trigonal lithium radium iron fluoride LiRaFeF₆ [No. 149], neutral interstitial Ra (Raᵢ), 27-atom cell, from the pure elements
functional: mBEEF
remark: doubtful: it includes the strain energy of another functional's geometry
formation energy: -2.38 eV

monoclinic cobalt vanadium sulfide CoVS₃ [No. 11], (100)-oriented surface, 11.6 Å film
functional: HSE06
calculated bandgap: 0.00 eV

tetragonal hafnium vanadium tungsten oxide HfV₂WO₁₀ [No. 75]
functional: r2SCAN
unit cell dimension a: 6.846 Å
unit-cell parameter c: 4.012 Å

rhombohedral zirconium telluride ZrTe₂ [No. 166], two-dimensional (2D) nanosheet, 1 layer
functional: r2SCAN+D3(BJ)
energy of cleavage: 0.32 J m⁻²

cubic HfPtNiIn intermetallic [No. 216]
functional: MACE-MPA-0 (machine-learned potential)
bulk modulus B: 157 GPa

Rb2ZrCl4Br2 [C2/m], In substituting for Zr, 1 in 4
functional: r2SCAN+D3(BJ)
remark: doubtful: the moment doesn't fit the electron count, so bands are partly filled on this k-mesh
net spin magnetic moment per cell: 0.750 μB
maximum atom-resolved spin moment: 0.108 μB

monoclinic Co₂Ge₃O₈ [No. 12], (110)-oriented surface, 14.7 Å film
functional: r2SCAN
total magnetic moment per atom: 0.46 μB/atom

tetragonal titanium selenide Ti₅Se₄ [No. 87], P incorporated on the Se sublattice (P_Se), 1 in 12
functional: PBEsol
density of states N(E) averaged over approximately EF ± 0.4 eV: 0.776 states/eV per atom

monoclinic AlIn₃AsSb₃ [No. 8]
functional: PBEsol
ΔEf: -0.12 eV atom⁻¹

orthorhombic magnesium nickel arsenide MgNi₂As [No. 63], (010)-oriented surface, 9.6 Å film
functional: PBEsol+DMFT
largest long-lived d-shell local moment in the paramagnetic state: 0.051 μB
maximum instantaneous local moment of a d shell: 0.944 μB
effective mass enhancement: 1.235

Sc2AgGa2 [P4/mbm]
functional: r2SCAN+D3(BJ)-ATM
ΔEf: -0.59 eV atom⁻¹

trigonal Hg₃Zn₅S₅Se₃ [No. 156], neutral interstitial Se (Seᵢ), 48-atom cell, from the pure elements
functional: r2SCAN
formation energy: 1.09 eV

1T-SnSe2 [P-3m1]
functional: LDA
calculated bandgap: 0.48 eV
measured: band gap = 1.0 eV (1T layered hexagonal (trigonal), optical absorption)

stishovite (SiO₂), (100)-oriented surface, 8.4 Å film
functional: revTPSS
VBM depth below vacuum: 8.65 eV
measured: SiO2 (amorphous): ionisation energy = 9.4 eV

In4Al2P5Sb [P1]
functional: HSE06
calculated max. energy gap near EF: 1.347 eV
calculated HOMO-LUMO gap: 1.347 eV

rhombohedral barium molybdenum oxide Ba₃Mo₂O₉ [No. 167]
functional: HSE06
ΔEf: -2.62 eV atom⁻¹